DFT results

We ran DFT-PBE on Bi2O2Te [I4/mmm] and found that its a-axis length is 4.014 Å, its length of lattice vector c is 12.88 Å, its mass per unit volume is 9.240 g/cc, its avg. NN distance r_NN is 2.580 Å and its shortest interatomic distance is 2.361 Å. As measured, it has a = 3.98, c = 12.7 Å (tetragonal layered). When YCu [Pm-3m, No. 221] is calculated with DFT-PBEsol, the a-axis length is 3.424 Å, the mass per unit volume is 6.309 g/cc, the avg. NN distance r_NN is 2.965 Å and the shortest interatomic distance is 2.965 Å. In experiments on it, a = 3.476 Å. We ran DFT-PBEsol on epsilon-Cu₃Sn [Pmmn, No. 59] and found that its a-axis length is 4.260 Å, its b-axis lattice constant is 5.435 Å, its length of lattice vector c is 4.787 Å, its mass per unit volume is 9.269 g/cc, its avg. NN distance r_NN is 2.599 Å and its shortest interatomic distance is 2.567 Å. In the lab, it shows a = 4.32, b = 5.49, c = 4.74 Å (diffraction, on the paper's own axes) and a density of 8.9 g/cm³ (orthorhombic Cu3Ti type). We ran DFT (LDA) on ordered Ba₀.₅Sr₀.₅O [R-3m, No. 166] and found that its a-axis length is 3.726 Å and its length of lattice vector c is 18.37 Å. We ran PBE+D3(BJ) on an antimony substitutional on selenium in MoSSe [P-3m1, No. 164] (substitution level 1/8) and found that its a-axis length is 3.222 Å, its average distance from the impurity site to the 3 nearest atoms is 2.761 Å and its relative change in mean atomic volume is 0.675 %. When Ge substituting for Si (site 3 of 4) in TiTaSi4 [Amm2] (5% Ge) is calculated with DFT-r2SCAN, the a-axis length is 3.580 Å, the b-axis lattice constant is 3.540 Å, the length of lattice vector c is 13.78 Å, the average distance from the impurity site to the 8 nearest atoms is 2.622 Å and the relative change in mean atomic volume is 0.712 %. When YAg₄In [F-43m, No. 216] is calculated with DFT (LDA), the a-axis length is 7.650 Å, the mass per unit volume is 9.425 g/cc, the avg. NN distance r_NN is 2.859 Å and the mean nearest-neighbour (NN) distance of silver for a coordination number of 6 is 2.705 Å. When TeSe₅ [C2, No. 5] is calculated with PBE+D3(BJ), the a-axis length is 7.114 Å, the b-axis lattice constant is 4.078 Å, the length of lattice vector c is 10.56 Å and the ∠(a, c) of the conventional cell is 90.64 deg.